hexagonal dipalladium silicide | revPBE+D3 | magnetic moment: 0.00 Bohr magnetons per atom
dwornikite (NiSO4·H2O) | BEEF-vdW | lattice constant a: 6.889 Å | lattice constant b: 7.788 Å | unit-cell parameter c: 7.550 Å | lattice angle β: 116.29 degrees; vs observed: a = 6.829, b = 7.605, c = 7.463 Å (monoclinic kieserite type (alpha), single crystal, 293 K, C2/c setting, single-crystal XRD, on the paper's own axes)
α-caesium lead chloride | r²SCAN+D3 | lattice constant a: 5.643 Å; vs observed: a = 5.605 Å (perovskite, high-temperature form, above 47 C)
Cl3CsIn (I4/m), structure from r2SCAN with the rVV10 vdW correction | HSE06 with spin-orbit coupling | computed band gap E_g: 2.56 eV; vs observed: optical gap = 3.0 eV (charge-ordered distorted double perovskite, 300 K, optical absorbance)
B4Mn3 (Immm) | RPBE | spin magnetic moment μ_S on the manganese atom: 1.80 Bohr magnetons; vs observed: ordered moment = 2.92 μB (powder, for Mn, Mn at 2(c) site, neutron diffraction)
ZnTe (zinc telluride) | r2SCAN | enthalpy of formation: -0.57 eV atom⁻¹; vs observed: formation enthalpy = -119.2 kJ/mol, or -0.6177 eV/atom (experimental value from handbooks)
α-NaFeO2-type BiKSe2, structure from r2SCAN with the rVV10 vdW correction | QSGW with the vertex | computed band gap E_g: 1.97 eV; vs observed: band gap = 1.09 eV (powder, diffuse reflectance)
TeCl4 (C2/c) | PBE (remark: it relaxed far from the starting structure) | lattice constant a: 18.895 Å | lattice constant b: 10.807 Å | unit-cell parameter c: 17.210 Å | lattice angle β: 115.41 degrees